Computed values

When unstrained Au (Fm-3m) is measured, the volume is 16.96 Å³/atom (diffraction).
Q: What does DFT (LDA) give for fcc Au (-0.75% (111) biaxial strain)?
A: The volume is 16 Å³ per atom.

Q: What does DFT-r2SCAN give for In3Se (space group R-3m, rhombohedral)?
A: The density of states within about 0.2 eV of the Fermi level is 0.361 states/eV per atom, the mean Fermi velocity is 8.929 10⁵ m/s and the energy relative to the Imm2 structure is -29.52 meV/atom.

Task: estimate the optB88-vdW result for AlRu4Nb2Ti (space group R-3m, rhombohedral) (+2% (0001) biaxial strain).
Answer: density of states within about 0.2 eV of the Fermi level 0.542 states/eV per atom

Task: estimate the vdW-DF2 result for NiCoRh2Cr2 (space group Pm, monoclinic).
Answer: volume 13 Å³ per atom

Task: estimate the PBEsol+DMFT result for Fe3Si (space group Fm-3m) (+1.2% uniaxial strain along [001]).
Answer: largest lasting moment of a d shell in the paramagnet 2.295 μB and largest instantaneous moment of a d shell 2.574 μB

Task: estimate the BLYP result for AuCs3Ge4 (space group Pmmn, orthorhombic) (uniaxial strain ε = -1.5% along [010]).
Answer: calculated band gap 1.0 eV

Task: estimate the DFT-r2SCAN result for Tl2AgSb (space group Amm2) (remark: doubtful).
Answer: mean Fermi velocity 7.733 10⁵ m/s

Q: What does r2SCAN+D3(BJ) give for Ag2AuCu5 (space group Amm2) (at 15 GPa)?
A: The volume is 13 Å³ per atom.

Experimentally, SiC (6H, P63mc) has a band gap of 3.02 eV.
Task: estimate the DFT-r2SCAN result for SiC (space group P-4m2, tetragonal).
Answer: calculated band gap 0.0 eV

Q: What does rVV10 give for FeNbF6 (space group Fm-3m) (at 6 GPa)?
A: The net magnetic moment is 0.4 μB per atom.

When unstrained WO2 (P21/c) is measured, the density is 11.05 g/cm³.
Q: What does DFT-r2SCAN give for rutile WO2 (space group P4_2/mnm, tetragonal) (-0.5% (100) biaxial strain)?
A: The lattice constant c is 2.672 Å, the density is 10.81 g/cm³, the mean distance to the nearest neighbour is 1.968 Å, the shortest distance from W to its first shell of neighbours is 1.968 Å, the longest distance from W to its first shell of neighbours is 2.049 Å and the strain normal to the (100) plane is 0.554 %.

Q: What does PET-OMAD-S (machine-learned potential) give for GaNa2H5 (space group P4/mmm, tetragonal) (remark: without LO-TO splitting)?
A: The highest zone-center phonon frequency is 1571 cm⁻¹.